(010)-oriented GaAg$_2$S$_3$ surface (Cc), film thickness 6.0 Å | HSE06 | D(E) averaged from about 0.2 eV below to about 0.2 eV above E$_F$: 0.577 states/eV per atom
AuScOSe (P2$_1$), neutral vacancy on the O sublattice (VO) (site 1 of 2), 32-atom host supercell, chemical potentials taken from the elemental phases | MACE-MPA-0 (machine-learned potential) | defect formation energy: 4.94 eV
(11$\bar{2}$0)-oriented Pt$_2$CoRh surface (R$\bar{3}$m), film thickness 5.4 Å | HSEsol | D(E) averaged from about 0.2 eV below to about 0.2 eV above E$_F$: 0.393 states/eV per atom | DOS spin polarization near E$_F$: -51.26 % | maximum spin magnetic moment on a single atom: 2.408 μB
(11$\bar{2}$0)-oriented Al$_6$Cu$_3$Ir surface (P3m1), film thickness 4.1 Å | PBEsol | D(E) averaged from about 0.2 eV below to about 0.2 eV above E$_F$: 0.493 states/eV per atom
SnGa$_3$Au$_4$Ca$_2$ (P$\bar{4}$m2), neutral vacancy on the Ca sublattice (VCa), 30-atom host supercell, chemical potentials taken from the elemental phases | HSE06 (remark: doubtful: it includes the strain energy of another functional's geometry) | defect formation energy: 3.11 eV
WP4 (C2/c), (001) surface, 10.9 Å film | HSE06 | work function Φ: 5.04 eV
AuNiNb$_6$ (Pm$\bar{3}$), neutral vacancy on the Au sublattice (VAu), 32-atom host supercell, chemical potentials taken from the elemental phases | PBEsol | defect formation energy: 3.57 eV
PdSnSe2, (11-20) film, about 8 Å thick (on the ordered crystal's own axes), with Pb for the outermost Sn | HSE06 | work function Φ: 4.29 eV
LaRuNiAs2 (P4/nmm), (100) surface, 4.2 Å film | r2SCAN | work function Φ: 4.07 eV
Al$_2$CuSe$_4$ (I$\bar{4}$2m), S incorporated on the Se sublattice (SSe), substituted fraction x = 1/20 | PBEsol | D(E) averaged from about 0.4 eV below to about 0.4 eV above E$_F$: 0.472 states/eV per atom
(100)-oriented Ag$_2$GeSSe$_2$ surface (Cmc2$_1$), film thickness 12.1 Å | HSE06 | valence band maximum below the vacuum level: 5.98 eV
Ga$_4$ZnMgO$_8$ (R3m), neutral Ga antisite on the Mg site (GaMg), 56-atom supercell | HSE06 | computed largest spacing between adjacent energy levels near the Fermi level: 3.775 eV | computed gap between the highest occupied and lowest unoccupied levels: 0.000 eV [experiment: undoped Ga4ZnMgO8 (alloy, Fd-3m): band gap = 4.75 eV (optical absorption)]
Pd$_5$Co (Cmmm) | PBEsol | softest optical mode frequency at q = 0 (negative if unstable): 128.6 1/cm
antifluorite dicalcium stannide, As incorporated on the Sn sublattice (AsSn), substituted fraction x = 1/8 | WC (remark: doubtful: the moment doesn't fit the electron count, so bands are partly filled on this k-mesh) | total spin magnetic moment of the cell: 0.693 μB | maximum spin magnetic moment on a single atom: 0.007 μB
germanium(II) iodide (P$\bar{3}$m1), ultrathin sheet, 1-layer slab | HSE12s | computed energy gap: 2.79 eV
Y5Ru4Ni (P4/mmm), (101) surface, 13.2 Å film | LDA (remark: doubtful: it includes the strain energy of another functional's geometry) | surface formation energy: 2.15 J/m²
InCu$_3$Ag (P$\bar{1}$) | HSE06 (remark: doubtful: it includes the strain energy of another functional's geometry) | formation energy per atom: 0.01 eV/atom
Zn$_7$Se$_5$Te$_2$ (R3m) | LDA | computed largest spacing between adjacent energy levels near the Fermi level: 0.325 eV | computed gap between the highest occupied and lowest unoccupied levels: 0.325 eV
SnBa$_4$S$_5$ (I4/m) | HSE06 | computed energy gap: 2.35 eV
(001)-oriented Co$_3$Ru$_2$ surface (Immm), film thickness 12.6 Å | HSE06 (remark: doubtful: it includes the strain energy of another functional's geometry) | surface formation energy: 2.59 J/m²
SrCuS2 (Cmcm), (001) surface, 9.0 Å film | TM (remark: doubtful: it includes the strain energy of another functional's geometry) | surface formation energy: 0.65 J/m²
(001)-oriented SnCaF$_6$ surface (Fm$\bar{3}$m), film thickness 8.4 Å | WC | valence band maximum below the vacuum level: 9.25 eV
VLiF$_4$ (Cmmm), neutral F self-interstitial (F$_{\mathrm{i}}$), 24-atom supercell | PBEsol | D(E) averaged from about 0.4 eV below to about 0.4 eV above E$_F$: 0.374 states/eV per atom | DOS spin polarization near E$_F$: 100 % | total spin magnetic moment of the cell: 7 μB | maximum spin magnetic moment on a single atom: 1.322 μB
Ca2NiAgC (P4/mmm), N substituting for C, 1 in 6 | PBEsol | D(E) averaged from about 0.4 eV below to about 0.4 eV above E$_F$: 0.410 states/eV per atom
(101)-oriented L10 CuAu surface (P4/mmm), film thickness 19.9 Å | PBEsol | work function Φ: 5.11 eV
InNi$_2$La (Pmma), Ag incorporated on the In sublattice (AgIn), substituted fraction x = 1/8 | r2SCAN | lattice parameter a: 5.234 Å | unit-cell edge length b: 4.108 Å | length of lattice vector c: 7.141 Å | mean dopant–neighbour distance over the 4 closest atoms: 2.742 Å | relative change in volume per atom: -0.866 %
Fe$_4$VTi$_3$Ta$_4$ (P2/m) | PBEsol | bulk modulus B: 209 GPa
PtPd3Se8 (C2/m), neutral Pd vacancy (site 2 of 2), 36-atom cell, from the pure elements | SevenNet-l3i5 (machine-learned potential) (remark: doubtful: it includes the strain energy of another functional's geometry) | defect formation energy: 1.36 eV
Al$_3$Ni$_2$PtCo$_2$ (Cmmm), neutral vacancy on the Co sublattice (VCo), 32-atom host supercell, chemical potentials taken from the elemental phases | PBEsol | defect formation energy: 0.57 eV
Ta5NbC3 (P3m1), W substituting for Ta (site 4 of 5), 1 in 20 | HISS | D(E) averaged from about 0.4 eV below to about 0.4 eV above E$_F$: 0.222 states/eV per atom
InZnHf$_4$C$_2$ (P$\bar{6}$m2), Cd incorporated on the In sublattice (CdIn), substituted fraction x = 1/4 | SevenNet-0 (machine-learned potential) | ΔE$_{sub}$: 0.46 eV
(11$\bar{2}$0)-oriented AgNiPt$_2$ surface (R$\bar{3}$m), film thickness 8.2 Å | PBEsol | net magnetization: 0.35 μB/atom